First-principles data

beta-Ga2Se3, biaxial ε_∥ = -0.8%, (001) plane; DD-r2SCANH; computed band gap 2.45 eV [expt.: unstrained Ga2Se3 (β, Cc): band gap 1.96 eV (300 K, indirect, electroabsorption)]
Al1 N2 Y1 (P3m1), biaxial ε_∥ = -0.5%, (10-10) plane; r2SCAN (remark: without LO-TO splitting); highest-frequency Γ mode without LO–TO splitting 732 cm⁻¹
Ac2 Te6 Tl3 Y1 (C2/m), +2% equibiaxial strain in (010), other strain components zero; HSE06; mean NN distance 3.273 angstrom; shortest Te–neighbor distance in the first coordination shell 3.139 angstrom; first-shell Te bond distance (max.) 3.742 angstrom
In2AlBAs4 (Amm2), on the lattice of In2AlBP4; HSE06; computed band gap 0.53 eV
Br1 I2 Sc1 (P2_1/m); PBEsol; hole effective mass (harmonic mean over directions) 0.479 m0; G_H 6.35 GPa; VRH Young's modulus 15.40 GPa; ν (Hill average) 0.213; longitudinal sound velocity v_l (polycrystalline) 2.040 km/s
Al2 Ta1 (P6/mmm); r2SCAN; N(E) within ~0.2 eV of E_F 0.692 states/eV per atom; average band velocity magnitude at E_F 3.717 10⁵ m/s
B3 MgS; PBEsol; mean atomic volume 22.6 Å3/atom [expt.: MgS (Fm-3m): volume 17.61 Å³/atom (diffraction)]
In1 Sb2 Sc1 Se6 (Pm); HSE06+D3(BJ); formation enthalpy -0.79 eV atom⁻¹
In5Ga2Sb7 (I-4m2); PBEsol; bulk elastic modulus 45 GPa
Ag1 S1 Se1 Y1 (Cmm2); r2SCAN; mean atomic volume 23.2 Å3/atom
Au1 H2 Li1 (R-3m), -1.5% [0001] uniaxial strain; optB88-vdW; strain energy per atom 0.665 meV/atom; tension-positive uniaxial stress -1.314 GPa
Li2YBiTe4 (P2/m); r2SCAN; static dielectric constant κ 59.9
Cd1 Mg1 S3 Zn1 (R3m); r2SCAN+rVV10; formation enthalpy -1.17 eV atom⁻¹
Hg1 Te1 (F-43m), +3% [111] uniaxial strain; Stillinger-Weber (force field); mean atomic volume 34.1 Å3/atom [expt.: unstrained Hg1 Te1 (F-43m): volume 33.50 Å³/atom (diffraction)]
Ag1 Cu1 S1 Si1 Te3 Zn1 (P1), biaxial ε_∥ = -1.6%, (001) plane; HSE06; first-shell Ag bond distance (max.) 2.762 angstrom; strain along the (001) plane normal 1.896 %
As1 Ca1 Cs1 (P4/nmm); PBEsol; conduction-band effective mass 0.22 m0
Co1 Si1 (Pnma), -0.5% [010] uniaxial strain; r2SCAN; lowest zone-centre optic mode frequency (negative when imaginary) 152.4 cm⁻¹
Ge1 K1 O3 (P4mm); SevenNet-0 (machine-learned potential) (remark: doubtful: the cell is unstable against strain in DFT); C44 17.04 GPa; ν (Hill average) 0.368; longitudinal sound velocity v_l (polycrystalline) 5.217 km/s; transverse elastic wave velocity in the polycrystal 2.382 km/s; elastic Debye temperature θ_D 325.9 K
Al1 Co1 Ge1 (P4/nmm), biaxial ε_∥ = -1%, (110) plane; OFR2; magnetic moment per atom 0.16 μB/atom
F6 Li2 Pb1 (P-31m); vdW-DF2; formation enthalpy -2.66 eV atom⁻¹
Ca1 O2 Sr1 (I4_1/amd), +3% [110] uniaxial strain; r2SCAN+D3(BJ)-ATM; computed lowest direct band-gap energy E_dir 3.890 eV
S4 Te2 Zr3 (P-3m1); r2SCAN+rVV10; mean atomic volume 25.5 Å3/atom
InGaAl4N3P3 (Cm), -1.5% uniaxial strain along [100]; PBEsol; lowest zone-centre optic mode frequency (negative when imaginary) 86.72 cm⁻¹
Ag1 Mg1 Na1 S4 Sn1 (I-4), +0.8% [001] uniaxial strain; PBEsol; computed band gap 1.34 eV
Ca2Zn2GeSn (P-6m2); PBEsol; computed band gap 0.00 eV
Be1 P1 Rb1 (P-6m2); PET-OMAD-S (machine-learned potential); lowest zone-centre optic mode frequency (negative when imaginary) 108.3 cm⁻¹; mean κ_lat (T = 300 K) 12.04 W/(m·K); phonon thermal conductivity κ_ph in the plane normal to c at 300 K 16.06 W/(m·K); κ_L,c(300 K) 4.008 W/(m·K); lattice thermal conductivity (κ_xx + κ_yy + κ_zz)/3 at 300 K with one isotope per element 12.06 W/(m·K)
CsRbHOCl (P1); PBEsol (remark: doubtful); hole effective mass (harmonic mean over directions) 1.957 m0
YAuAgIn (F-43m); WC; formation enthalpy -0.61 eV atom⁻¹
SnGeSi4 (P3m1); PBEsol; a-axis length 3.989 angstrom; c-axis length 19.68 angstrom; volumetric mass density 3.720 g/cm³; mean NN distance 2.406 angstrom
Ge3 Si1 (Pmma), biaxial ε_∥ = +1.5%, (010) plane; rSCAN; mean atomic volume 22.7 Å3/atom
Ge2 Ni1 Ru1 Sr1 (I-4m2), biaxial ε_∥ = +3%, (001) plane; r2SCAN (remark: without LO-TO splitting); highest-frequency Γ mode without LO–TO splitting 264 cm⁻¹
Ir1 K1 S2 (P-3m1); HSE06; computed lowest direct band-gap energy E_dir 2.543 eV; hole effective mass (harmonic mean over directions) 0.943 m0